As2Se3 (C2/m): theory against experiment

Volume. Calculations give 25.56 Å³/atom with r2SCAN, 23.06 Å³/atom with SevenNet-l3i5+D3(BJ) (machine-learned potential), 23.47 Å³/atom with vdW-DF-cx, 21.7 Å³/atom with PBEsol+D3(BJ), 24.39 Å³/atom with r2SCAN+D4, 22.29 Å³/atom with HSE06+D3(BJ), 22.2 Å³/atom with LDA, 24.18 Å³/atom with r2SCAN+rVV10, 23.2 Å³/atom with SevenNet-0+D3(BJ) (machine-learned potential), 24.12 Å³/atom with HSE06+D3, 23.98 Å³/atom with rev-vdW-DF2, 21.27 Å³/atom with PET-OMAD-S+D3(BJ) (machine-learned potential), 22.04 Å³/atom with revPBE+D3(BJ) and 21.97 Å³/atom with PBEsol+D3. Experiment gives 23.13 Å³/atom (diffraction).